Calculated properties

Q: What does r²SCAN+D3(BJ) give for NaScBi2O6 (R3) (-3% biaxial strain in the (0001) plane)?
A: The frequency of the lowest Γ-point optical mode (negative values denote imaginary frequencies) is 112.3 cm-1, the average electronic part of the relative permittivity is 5.569 and the long-wavelength index of refraction (isotropic average) is 2.360.

Q: What does PET-MAD-S 1.6 (machine-learned potential) give for ZrPtGa (P63/mmc)?
A: The frequency of the lowest Γ-point optical mode (negative values denote imaginary frequencies) is -58.35 cm-1.

Task: estimate the PET-MAD-S 1.6 (machine-learned potential) result for Y4Rh4PbSi3 (I4mm).
Answer: frequency of the lowest Γ-point optical mode (negative values denote imaginary frequencies) 81.30 cm-1

Q: What does PET-OMat-S+D3(BJ) (machine-learned potential) give for tetradymite-type Bi2Te2Se (R-3m)?
A: The frequency of the lowest Γ-point optical mode (negative values denote imaginary frequencies) is 39.28 cm-1.

Task: estimate the HSE06 result for SrMgAgSn2 (I-4m2).
Answer: frequency of the lowest Γ-point optical mode (negative values denote imaginary frequencies) 43.71 cm-1

Q: What does WC give for RbMg4Sb3 (P4/mmm)?
A: The frequency of the lowest Γ-point optical mode (negative values denote imaginary frequencies) is 38.06 cm-1.

Task: estimate the LDA result for argutite (GeO2) ((110) plane strained biaxially by -2.25%).
Answer: frequency of the lowest Γ-point optical mode (negative values denote imaginary frequencies) 118.6 cm-1, average electronic part of the relative permittivity 4.112 and long-wavelength index of refraction (isotropic average) 2.028
Experimentally, unstrained GeO2 (P42/mnm) has an electronic permittivity of 4.1 (in the basal plane). Experimentally, unstrained GeO2 (crystalline, 6-coordinated Ge, P42/mnm) has a refractive index of 2.016 (at 589 nm, mean over crystal directions if anisotropic).

Task: estimate the HSE06 result for Sn5C (P3m1).
Answer: frequency of the lowest Γ-point optical mode (negative values denote imaginary frequencies) 33.26 cm-1

Task: estimate the PBEsol result for wurtz-stannite Ag2CdSiS4 ([010], [100] shear strain component = +2.4%).
Answer: frequency of the lowest Γ-point optical mode (negative values denote imaginary frequencies) 33.18 cm-1

Task: estimate the r2SCAN result for CaPb2SnTe4 (P2/m) (+2.4% axial strain in the [001] direction).
Answer: frequency of the lowest Γ-point optical mode (negative values denote imaginary frequencies) -29.58 cm-1

Task: estimate the HSE06 result for ZnScSe2 (R-3m).
Answer: frequency of the lowest Γ-point optical mode (negative values denote imaginary frequencies) 66.38 cm-1

Task: estimate the PET-OMAD-S (machine-learned potential) result for CsLiAuBi (Ama2).
Answer: frequency of the lowest Γ-point optical mode (negative values denote imaginary frequencies) 16.12 cm-1

Task: estimate the optPBE-vdW result for WMoIrPt (Pmmm).
Answer: frequency of the lowest Γ-point optical mode (negative values denote imaginary frequencies) 81.83 cm-1

Task: estimate the r²SCAN+D4 result for zhangpeishanite (BaFCl) ([001], [110] shear strain component = +3.6%).
Answer: frequency of the lowest Γ-point optical mode (negative values denote imaginary frequencies) 82.35 cm-1, average electronic part of the relative permittivity 2.829 and long-wavelength index of refraction (isotropic average) 1.682
In the lab, unstrained BaFCl (tetragonal, P4/nmm) shows a refractive index of 1.64 (at 589 nm).

Q: What does HSE06 give for rhombohedral BiFeO3 ((0001) plane strained biaxially by -2%)?
A: The frequency of the lowest Γ-point optical mode (negative values denote imaginary frequencies) is 84.31 cm-1.

Task: estimate the GAM result for Li2TlBiO4 (I-42m) (remark: doubtful: it relaxed to a cell whose proportions differ from the given one's by over 8%).
Answer: frequency of the lowest Γ-point optical mode (negative values denote imaginary frequencies) 81.43 cm-1, average electronic part of the relative permittivity 6.307, long-wavelength index of refraction (isotropic average) 2.511 and signed birefringence (nε − nω) -0.377

Q: What does PET-MAD-S 1.6 (machine-learned potential) give for In3AlPSb3 (Amm2)?
A: The frequency of the lowest Γ-point optical mode (negative values denote imaginary frequencies) is 33.85 cm-1.

Q: What does r2SCAN give for Ti2ZnN (P63/mmc)?
A: The frequency of the lowest Γ-point optical mode (negative values denote imaginary frequencies) is 85.23 cm-1.

Q: What does PBEsol give for Al5N2P3 (R3m) (at the lattice parameters of Al5N2As3)?
A: The frequency of the lowest Γ-point optical mode (negative values denote imaginary frequencies) is 77.93 cm-1.

Task: estimate the r2SCAN result for BaPtZn (P63/mmc) (+2% [11-20] uniaxial strain, lateral dimensions fixed).
Answer: frequency of the lowest Γ-point optical mode (negative values denote imaginary frequencies) 46.01 cm-1

Task: estimate the r2SCAN result for PbSnSSe (Pmm2).
Answer: frequency of the lowest Γ-point optical mode (negative values denote imaginary frequencies) -36.68 cm-1

Q: What does r2SCAN give for ScVO4 (P2/c) (at a pressure of 6 GPa)?
A: The frequency of the lowest Γ-point optical mode (negative values denote imaginary frequencies) is 134.3 cm-1, the average electronic part of the relative permittivity is 6.114 and the long-wavelength index of refraction (isotropic average) is 2.473.

Q: What does PET-MAD-S 1.6 (machine-learned potential) give for BaSiF6 (R-3m) (+3% uniaxial strain along [0001], other dimensions held)?
A: The frequency of the lowest Γ-point optical mode (negative values denote imaginary frequencies) is -37.76 cm-1.

Q: What does HSE06 give for BaRh2GeAs (I4mm) ((001) plane strained biaxially by -1.5%)?
A: The frequency of the lowest Γ-point optical mode (negative values denote imaginary frequencies) is 81.22 cm-1.